Computed values

NaSr3RuO6 in R-3c
functional: r²SCAN
volume: 14.0 Å3/atom
expt.: volume = 13.94 Å³/atom (diffraction)

Ba4GaSn3 in No. 25
functional: r²SCAN
majority-minus-minority spin polarisation of the current: 2 %
lowest plasma frequency ωp along any direction: 0.36 eV
intraband plasma frequency maximised over crystal directions: 2.14 eV
resistivity–MFP product: 66.6 10⁻¹⁶ Ω m²
resistivity–mean free path product along the most favorable axis: 45.2 10⁻¹⁶ Ω m²
√⟨v_F²⟩: 3.44 10⁵ m/s

cassiterite (O2Sn), temperature: 300
functional: HSE
highest principal lattice thermal conductivity at room temperature from the Peierls–Boltzmann equation with the HSE06 hybrid functional: 61.22 W m⁻¹ K⁻¹
HSE06-BTE average κ_lat at room temperature with no isotope scattering: 49.49 W m⁻¹ K⁻¹
four-phonon scattering fraction for heat-carrying phonons at room temperature (BTE, HSE06): 3.4 %
phonon MFP at 50% of cumulative κL at room temperature from the HSE06 Boltzmann transport equation: 83.7 nm
aa component of the lattice thermal conductivity tensor at room temperature (phonon Boltzmann equation, DFT-HSE06): 39.70 W m⁻¹ K⁻¹
b-axis lattice thermal conductivity at room temperature (HSE06, phonon BTE): 39.70 W m⁻¹ K⁻¹
expt.: thermal conductivity = 55 W/(m K) (rutile, in the basal plane)

CdHgMg2Se4 in No. 121
functional: HSE
volume: 27.7 Å3/atom

HfZr2C2 in C2/c
functional: Eliashberg theory (on r2SCAN's linear response, with PBEsol's spin-orbit correction)
product λ⟨ω²⟩ of EPC constant and mean square phonon frequency in r2SCAN, with any SOC correction: 609 meV²
α²F-weighted log-average phonon energy from r2SCAN, including any correction for SOC: 27.6 meV

S2TeZn3 in No. 9
functional: strained cells' stresses (r2SCAN)
longitudinal modulus CL as entered in AMSET: 109 GPa

spinel O4Sc2Zn, (100) face
functional: r2SCAN+rVV10
E_surf: 1.44 J m⁻²

DyO4V in No. 88
functional: r²SCAN
frequency of the highest optical mode at q = 0 neglecting LO–TO splitting: 850 cm-1
absolute Raman efficiency of the dominant line in the 120–400 cm⁻¹ window: 312.0 10⁻⁹ per cm and steradian
integrated intensity of the strongest Raman peak between 120 and 400 cm⁻¹ relative to the whole spectrum: 18 %
total Raman dS/dΩ (non-LO modes, 120–400 cm⁻¹): 832.0 10⁻⁹ per cm and steradian
expt.: highest zone-centre phonon = 825 cm⁻¹ (Raman)

Ca2Hf7O16 in No. 148
functional: HSE
highest principal lattice thermal conductivity at room temperature from the Peierls–Boltzmann equation with the HSE06 hybrid functional: 4.50 W m⁻¹ K⁻¹

YB6 in Pm-3m, (111) surface
functional: r²SCAN
E_surf: 1.42 J m⁻²

FeLaMnSi2 in No. 119
functional: r²SCAN
volume: 17.7 Å3/atom

WRu7 in P-6m2
functional: r²SCAN
B0: 336 GPa

normal spinel In2MgS4
functional: r2SCAN+rVV10
κph,a (300 K, r2SCAN BTE): 7.03 W m⁻¹ K⁻¹
component of the lattice thermal conductivity tensor along b at room temperature (DFT-r2SCAN, BTE): 7.03 W m⁻¹ K⁻¹
c-axis κ_lat at room temperature from first-principles Boltzmann transport (r²SCAN): 7.03 W m⁻¹ K⁻¹
thermal-conductivity-weighted median phonon mean free path at room temperature from r2SCAN BTE calculations: 137.9 nm
isotropic average of the lattice thermal conductivity tensor at room temperature without isotopic disorder (phonon Boltzmann equation, r2SCAN meta-GGA): 7.05 W m⁻¹ K⁻¹
Γ_4ph/Γ_total of heat-carrying phonons (r2SCAN+vdW, 300 K): 8.2 %

AsErSe in No. 62
functional: HSE
remark: 4f levels left out
calculated band-gap energy: 0.00 eV

As4FeNi in No. 10
functional: r²SCAN
formation enthalpy: -0.22 eV atom⁻¹

AgN2P in No. 122
functional: HSE
calculated smallest direct gap: 4.20 eV

Cd4TeS3 in P-43m, wavelength: 670, thickness: 2500, diameter: 30, bias: 5, gap: HSE06, bands: semilocal
functional: HSE06, with r2SCAN's spin-orbit correction
calculated band gap energy Eg of the photodiode material: 1.53 eV

HfZrTc2 in Fm-3m
functional: r²SCAN
volume: 17.4 Å3/atom

C14 Be2Mo
functional: r2SCAN+rVV10
calculated band-gap energy: 0.00 eV

CrVO4-type InO4V
functional: a photodiode's simulation (drift-diffusion, with HSE06's gap and AMSET on r2SCAN's bands)
photodetector bandwidth: 0.68 GHz
η × f_3dB: 0.67 GHz
photocurrent density at saturation: 86.0 A/cm²
quantum efficiency at a wavelength of 248 nm: 99 %

O6ThTi2 in No. 12
functional: HSE
phonon MFP at 50% of cumulative κL at room temperature from the HSE06 Boltzmann transport equation: 19.1 nm
HSE06-BTE average κ_lat at room temperature with no isotope scattering: 3.21 W m⁻¹ K⁻¹
four-phonon scattering fraction for heat-carrying phonons at room temperature (BTE, HSE06): 19.2 %

F2O4Pb2S in No. 15
functional: r2SCAN+rVV10
calculated band-gap energy: 4.21 eV

Ca8N5 in No. 12
functional: r²SCAN
√⟨v_F²⟩: 2.48 10⁵ m/s
intraband plasma frequency for a-axis polarisation: 1.09 eV
intraband plasma frequency for b-axis polarisation: 1.32 eV
plasma frequency along the c axis: 1.23 eV

Ag2S3 in No. 43
functional: Boltzmann equation in r2SCAN
mean relative phonon linewidth at room temperature (r2SCAN): 9.1 %